Computed values

Formula  Symmetry  Method  Remark  Result  observed
CBr3F (tribromofluoromethane)  Pnma, #62  DD-RSH-CAM  -  theoretical lowest direct band-gap energy E_dir 6.646 eV  -
HfGeSi2O8  I-4m2, #119  DFT (LDA)  -  theoretical band gap 1.49 eV  -
antifluorite Rb2O  Fm-3m  MACE-MPA-0 (machine-learned potential)  -  volume per atom 26.5 Å³/atom  volume 25.52 Å³/atom (diffraction)
intermetallic LaMgGa4  P6/mmm, #191  DFT (LDA)  doubtful: it includes the strain energy of another functional's geometry  heat of formation -0.47 eV per atom  -